[HSEsol] BaZnGe2Se6 in #1: volume = 26.1 Å³ per atom
[GGA-PBEsol] FeCo2Be in #225 (remark: metallic, and in good metals electrons carry most of the heat): Debye mean of the sound speeds = 4.22 km/s, highest sound speed in any direction = 7.49 km/s, lowest sound speed in any direction = 2.95 km/s, acoustic impedance of a polycrystal = 53.9 MRayl, least lattice thermal conductivity at 300 K by Cahill's model = 1.40 W/(m K)
[G0W0 from r²SCAN, before the exciton] Sc2(SO3)(SO4)2 in #2: calculated band gap by G0W0, before the exciton = 7.41 eV
[GGA-PBE] CaAlB3 in #62: formation energy = -0.17 eV per atom
[spin-polarised G0W0 from r²SCAN] ZnNi4O5 in #12: margin from the conduction edge up to the lowest empty d level by G0W0 from r2SCAN = 0.44 eV
[r²SCAN] Li2CuF6 in P42/mnm: net magnetic moment = 0.00 μB per atom
[r²SCAN] Mn2Co2RhSb in P-3m1: formation energy = -0.26 eV per atom
[r²SCAN] SrB4O7 (strontium tetraborate) in #31: volume = 8.4 Å³ per atom [observed: volume 8.37 Å³/atom (diffraction)]
[PBEsol+DMFT at 600 K with a fixed double counting] K2FeAs2 in #72, double counting: fixed, kelvin: 600: magnetic ions' share of the states at the poorer edge of the gap by DMFT, taken as 0 if there is no gap or a wide band sets it = 0.0 %
[HSE] Rb2AgRhI6 in Fm-3m: calculated least direct gap = 0.62 eV
[r²SCAN] SrIrIn in #62, nonmagnetic calculation: shear modulus = 30 GPa, Young's modulus = 79 GPa
[HSE] Cs3YBr6 in #14: calculated band gap = 5.72 eV
[GGA-PBE] MgTi6Al in #187: net magnetic moment = 0.00 μB per atom
[r²SCAN] Y4Pt7Ge6 in #229: net magnetic moment = 0.00 μB per atom
[GGA-PBE] Er7Au2Te2 in Imm2: formation energy = -0.83 eV per atom
[r²SCAN+rVV10] FeCrS3 in #62: formation energy = -0.74 eV per atom